| Formula | Symmetry | Case | Method | Remark | Result | lab value |
|---|---|---|---|---|---|---|
| CaAgNiP2 | I-4m2 | - | MACE-MPA-0 (machine-learned potential) | - | E_f -0.53 eV atom⁻¹ | - |
| Hf8C3N3 | Cm | ordered Cm structure with 50% unlike-atom pairs | r²SCAN | - | cell volume per atom 13.6 Å3/atom | - |
| C14 ZrCr2 | - | - | SCAN | doubtful: it includes the strain energy of another functional's geometry | E_f 0.02 eV atom⁻¹ | - |
| GeWO5 | Amm2 | - | PET-OMAD-S (machine-learned potential) | - | polycrystalline shear modulus in the Voigt-Reuss-Hill approximation 83.47 GPa; E_VRH 218.5 GPa; highest Γ-point phonon frequency of the simulation cell 933.5 cm-1; Voigt-Reuss-Hill Poisson ratio ν_VRH 0.309; polycrystalline longitudinal sound velocity 6.856 km s⁻¹; transverse sound velocity v_t of the polycrystalline aggregate 3.604 km s⁻¹ | - |
| Mg5ZnO6 | C2/m | strained +1.5% in shear between [001] and [010] | rigid-ion Morse (force field) | - | strain energy per atom 0.632 meV/atom; stress in shear 1.430 GPa | - |
| YInGa2O6 | Cm | uniaxial strain ∥ [100]: -2.4% | PBE | - | a 12.10 Å; b 3.402 Å; lattice parameter c 6.189 Å; volumetric mass density 5.768 g cm⁻³; average nearest-neighbor distance 1.962 Å; distance from gallium to the closest atom in its first coordination shell 1.854 Å | - |
| AgGaSeS | I2_12_12_1 | biaxial ε_∥ = -1%, (001) plane | r²SCAN | - | calculated lowest direct bandgap 1.222 eV | AgGaSeS (alloy, I-42d): band gap 2.33 eV (nanostructure, UV-vis absorption edge extrapolation) |
| Sn6MgZnO8 | - | sheet, +1% biaxial strain in its plane | HSE06 | - | calculated E_gap 3.53 eV | - |
| beta-Si3N4 | P6_3/m | uniaxial strain ∥ [11-20]: +3% | GFN1-xTB (tight binding) | - | strain energy per atom 7.393 meV/atom; uniaxial stress (tension positive) 7.088 GPa | - |
| CsKS | F-43m | - | GW (G0W0@PBE) | - | calculated E_gap 3.55 eV | - |
| orthorhombic BaTiO3 | - | at 9 GPa | HSE06 | - | calculated lowest direct bandgap 3.695 eV | BaTiO3 (tetragonal, P4mm) at ambient pressure: smallest direct gap 3.13 eV (single crystal, 298 K, from k^2 extrapolation, optical absorption edge) |
| ordered ZnSe0.8Te0.2 | I-4m2 | biaxial ε_∥ = +2%, (100) plane | PBE | - | lattice parameter c 29.62 Å; volumetric mass density 5.035 g cm⁻³; average nearest-neighbor distance 2.525 Å; distance from tellurium to the closest atom in its first coordination shell 2.644 Å; longest Te–neighbour distance in the first coordination sphere 2.661 Å; relative change in the (100) interplanar spacing -1.277 % | - |
| Hf3S5Se | - | sheet, -0.75% biaxial strain in its plane | RPBE | - | harmonic average of the effective mass of holes over crystal directions 0.262 m_e; strain energy per atom 1.705 meV/atom; mean in-plane 2D stress (positive = tensile) -0.690 N/m | - |
| CoNi3 | R-3m | - | MEAM (force field) | - | second-order elastic constant C44 81.26 GPa; Voigt-Reuss-Hill Poisson ratio ν_VRH 0.302; polycrystalline longitudinal sound velocity 6.067 km s⁻¹; transverse sound velocity v_t of the polycrystalline aggregate 3.231 km s⁻¹; elastic-constant Debye temperature T_D 483.9 K | - |
| NbReS2Te2 | Pmn2_1 | - | r2SCAN+D3(BJ) | - | longest Nb–neighbour distance in the first coordination sphere 2.877 Å | - |
| VSeTe | - | 2D form, in-plane uniaxial ε = +3%, ⊥ shortest lattice translation, other dimensions kept constant | SevenNet-l3i5 (machine-learned potential) | - | strain energy per atom 5.594 meV/atom; uniaxial stress as force per unit width (positive for tension) 1.686 N/m | - |
| CdHg3Zn2S6 | P3m1 | - | HSE06@PBE | - | calculated lowest direct bandgap 1.093 eV | - |
| AgNi | P4/mmm | uniaxial strain ∥ [001]: -2.4% | LDA (VWN) | - | net magnetization 0.13 μ_B/atom | - |
| CsRbSnBr2Cl4 | I-4m2 | strained +4.5% in shear between [100] and [001] | GLLB-SC | doubtful | harmonic average of the effective mass of holes over crystal directions 1.822 m_e | - |
| orthorhombic RuB2 | - | under uniaxial strain of +2% in the [001] direction, other dimensions fixed | AM05 | - | DOS within ~0.2 eV of E_F 0.218 states/eV per atom | - |
| BiScAl2O6 | P21/c | - | SevenNet-0+D3(BJ) (machine-learned potential) | without LO-TO splitting | highest optical phonon frequency at Γ 809 cm-1 | - |
| stishovite (SiO2) | P42/mnm | - | WC | - | calculated E_gap 4.99 eV | optical gap 8.75 eV (single crystal, 290 K, optical absorption threshold) |
| NiFe | Pmmn | biaxially strained by +2% in the (001) plane, cell otherwise fixed | LDA | - | net magnetization 1.58 μ_B/atom | unstrained Fe0.5Ni0.5 (alloy, Fm-3m): saturation moment per atom 1.56 μB (single crystal, 300 K, disordered, volume magnetization) |
| RhPtPb4 | Cmme | - | LDA | doubtful | DOS within ~0.4 eV of E_F 0.529 states/eV per atom | - |
| MgZn2O3 | Cmc2_1 | under uniaxial strain of +1.6% in the [010] direction, other dimensions fixed | rigid-ion Morse (force field) | - | strain energy per atom 1.840 meV/atom; uniaxial stress (tension positive) 3.112 GPa | - |
| Li3Ag2F5 | Immm | - | PBEsol | without LO-TO splitting | highest optical phonon frequency at Γ 538 cm-1 | - |
| ordered Mo0.25W0.75 | Fm-3m | biaxial ε_∥ = +2%, (001) plane | PBE | - | calculated E_gap 0.00 eV | - |
| zinc-blende Si0.5Ge0.5 | - | biaxially strained by +1.5% in the (001) plane, cell otherwise fixed | GW (G0W0@PBE) | - | calculated E_gap 0.92 eV | Si0.5Ge0.5 (alloy, amorphous): optical gap 1.45 eV (film, hydrogenated a-Si,Ge:H, about 50 at.% Ge, glow discharge, Tauc plot) |
| Pd3PtNi8 | C2/m | - | MACE-MPA-0 (machine-learned potential) | - | compression modulus 195 GPa | - |
| marcasite-type OsP2 | Pnnm | uniaxial strain ∥ [100]: +2% | MACE-MPA-0 (machine-learned potential) | - | cell volume per atom 14.9 Å3/atom | unstrained OsP2 (Pnnm): volume 14.45 Å³/atom (120 K, diffraction) |
| ordered Ga0.5Al0.5As | P4/mmm | - | LDA | - | cell volume per atom 18.4 Å3/atom | - |
| SnHf3Ge4 | P3m1 | - | PBE | - | volumetric mass density 7.318 g cm⁻³; average nearest-neighbor distance 2.650 Å; a 4.532 Å; lattice parameter c 24.11 Å; mean distance d_avg of the 4 nearest atoms from the Hf site 2.680 Å | - |